formula  space group  system  functional  remark  result  experiment
ZnSnCl6  R-3  -  PET-MAD-S 1.6 (machine-learned potential)  -  softest optical mode frequency at q = 0 (negative if unstable) 62.69 cm⁻¹  -
Cu2HgSnS4  I-42m  at 8 GPa  DFT-r2SCAN  -  energy at which optical absorption first reaches 10 per micrometre 1.688 eV; optical reflectivity at a wavelength of 589 nm 29.07 %; index of refraction at 589 nm 2.986; Im(ñ) at 589 nm 0.976; index of refraction at 193 nm 2.098; Im(ñ) at 193 nm 1.673  -
zinc silicon phosphide  Pna21  +1.5% [100] uniaxial strain  TASK  -  50th-percentile optical transition energy 5.471 eV  -
ZrSn2PtSe8  P2/m  -  BEEF-vdW  -  cell volume per atom 28 Å^3/atom  -
Sc2OS2  P4/nmm  +1.2% equibiaxial strain in (001)  DFT-HSE06  -  calculated min. direct gap 0.837 eV  -
GeAs4S7  P-3m1  -  r2SCAN+rVV10  -  cell volume per atom 20 Å^3/atom  -
Ta3VC2P2  P-3m1  -  DFT-PBEsol  -  ΔHf -0.8 eV per atom  -
CrAl  Fd-3m  +3% equibiaxial strain in (110)  PET-OMat-S (machine-learned potential)  -  cell volume per atom 13 Å^3/atom  -
TaMo2S3Se3  Cm  -  DFT (LDA)  -  mean density of states in a window of roughly ±0.2 eV centred on EF 0.355 states/eV per atom  -
BaSrHgGe  P4/nmm  -  SevenNet-l3i5 (machine-learned potential)  -  energy relative to the F-43m ordering 38.30 meV atom⁻¹  -
Co3Ni  Pmmn  -  DFT-PBEsol  -  cell volume per atom 10 Å^3/atom  -
Al4BN4As  R3m  -  MACE-MPA-0 (machine-learned potential)  -  ΔHf -0.8 eV per atom  -
VAg5  P2/m  -  PBEsol+DMFT  -  maximum long-time d-shell magnetic moment in the paramagnetic phase 3.513 Bohr magnetons; largest instantaneous d-shell magnetic moment 3.642 Bohr magnetons  -
HgZn5STe3Se2  Pm  -  M08-HX  -  calculated energy gap 3.7 eV  -
Co2Cu3NiAl6  Pm  -  WC  -  mean density of states in a window of roughly ±0.4 eV centred on EF 0.385 states/eV per atom  -
TeS2  P63/mmc  -  r2SCAN+D3(BJ)  -  cell volume per atom 25 Å^3/atom  -
Mn3N2  I4/mmm  +2% biaxial strain in the (001) plane  DFT-PBEsol  not the ground state  cell volume per atom 10 Å^3/atom  -
Sc5PdGa4  P4/mmm  -  WC  -  mean density of states in a window of roughly ±0.2 eV centred on EF 0.435 states/eV per atom  -
Pb2Mg6Se4Te3S  Fmm2  -2% equibiaxial strain in (001)  DFT-PBEsol  doubtful  directionally averaged hole effective mass (harmonic mean) 1.901 m0  -
BaTiO3  I4/m  -  HSEsol  -  calculated min. direct gap 3.990 eV  BaTiO3 (P4mm): smallest direct gap 3.05 eV (298 K, optical absorption)
Bi4Te4SeS  P2/m  -0.75% uniaxial strain along [010]  HSE06+D3  -  calculated min. direct gap 0.750 eV; strain energy Es 0.370 meV atom⁻¹; uniaxial stress (+ tensile, − compressive) -0.480 GPa  -
Pt4Cu5Al3  P3m1  on the lattice of Ag4Cu5Al3  DFT-r2SCAN  -  mean density of states in a window of roughly ±0.4 eV centred on EF 0.330 states/eV per atom  -
In2AlGaSe4  P1  +1.6% biaxial strain in the (010) plane, other dimensions held  DFT-PBEsol  -  directionally averaged hole effective mass (harmonic mean) 0.331 m0; strain energy Es 2.468 meV atom⁻¹; average in-plane stress (tensile positive) 0.976 GPa  -
SnGeO2  Pc  +0.5% equibiaxial strain in (010)  DFT-HSE06  -  calculated energy gap 2.4 eV  -
Fe5PtCoNi3  P4mm  +1.6% biaxial strain in the (001) plane  PBEsol+SOC  -  mean density of states in a window of roughly ±0.2 eV centred on EF 0.904 states/eV per atom; largest local spin magnetic moment μ_spin 2.691 Bohr magnetons; maximum absolute m_orb over all atomic sites 0.087 Bohr magnetons  -
AsOF  P21  starting from the P21 structure  HSE06+D3(BJ)  -  calculated min. direct gap 5.750 eV  -
tricalcium tungstate  Fm-3m  at 3 GPa  DFT-PBEsol  doubtful  electron effective mass 0.82 m0  -
Ni2GeSi  P21/m  +2% equibiaxial strain in (001)  DFT-PBEsol  -  cell volume per atom 13 Å^3/atom  -
V2OF5  C2  -1.2% equibiaxial strain in (001)  DFT-r2SCAN  -  spin polarization P close to the Fermi level 100 %; largest local spin magnetic moment μ_spin 1.525 Bohr magnetons  -
Hf2ZrCo  Cmc21  -  HISS  -  mean density of states in a window of roughly ±0.2 eV centred on EF 0.678 states/eV per atom  -
Y3ScPt4Ag4  Cm  +2.4% uniaxial strain along [100]  DFT-PBEsol  -  cell volume per atom 19 Å^3/atom  -
C24H56BiI9N4  P-1  +1.5% [010] uniaxial strain  DFT-HSE06  doubtful: the cell may not be fully relaxed  cell volume per atom 14 Å^3/atom  unstrained C24H56BiI9N4 (P-1): volume 12.49 Å³/atom (290 K, diffraction)